Computed values

compound, symmetry, case, theory, result, lab value
CrB-type YbSi, -, -, r2SCAN, ΔEf -0.7 eV per atom, "formation enthalpy -102.2 kJ/mol (298 K, Knudsen effusion mass spectrometry and weight loss)"
SrAg₂InGa, "Imm2, No. 44", -, r2SCAN, electron–phonon mass-enhancement parameter λ 0.41; partial λ of the lowest three phonon branches relative to λ_tot 45 %; superconducting transition temperature 0.17 K; anisotropic Tc 0.16 K; Tc^McMillan 0.21 K; Allen–Dynes Tc 0.21 K, -
Ba₂LaInS₅, "Cmc2₁, No. 36", at 600 K, r²SCAN+rVV10, 50% quantile of the κL-weighted phonon frequency distribution 51 cm^-1; 90% quantile of the κL-weighted phonon frequency distribution 117 cm^-1, -
spinel zinc indate, -, -, HSE06, high-frequency dielectric constant 3.90; refractive index n 1.98; linear birefringence 0.000; sub-gap reflectivity R 0.108; optical polarizability 10.4 Å³ per formula unit, -
Ba₂Ti₁₁O₂₄, "P1, No. 1", -, r2SCAN, high-frequency dielectric constant 5.25; ε_ion 43.3; refractive index n 2.29; linear birefringence 0.233; sub-gap reflectivity R 0.154; optical polarizability 63.0 Å³ per formula unit, -
divanadium phosphide (V₂P), "Pnma, No. 62", -, r2SCAN, mean linear expansion coefficient α at 100 K 3.6 ×10⁻⁶ K⁻¹; mean linear expansion coefficient α at 200 K 6.8 ×10⁻⁶ K⁻¹; mean linear expansion coefficient α at 300 K 8.1 ×10⁻⁶ K⁻¹; mean linear expansion coefficient α at 400 K 8.6 ×10⁻⁶ K⁻¹; mean linear expansion coefficient α at 500 K 8.9 ×10⁻⁶ K⁻¹; mean linear expansion coefficient α at 700 K 9.3 ×10⁻⁶ K⁻¹, -
Bi₂SbTe, "R3̄m, No. 166", -, PBEsol with spin–orbit coupling, electrical resistivity along the a axis at 300 K 22 μΩ·cm; resistivity ρc at T = 300 K 20 μΩ·cm, -
Ca2SiO4, P21/m, -, HSE06, high-frequency dielectric constant 2.86; refractive index n 1.69; linear birefringence 0.028; sub-gap reflectivity R 0.066; optical polarizability 8.36 Å³ per formula unit, "Ca2SiO4 (larnite): refractive index 1.715 (at 589 nm, single tabulated value); Ca2SiO4 (β, P21/c): size of the birefringence 0.016"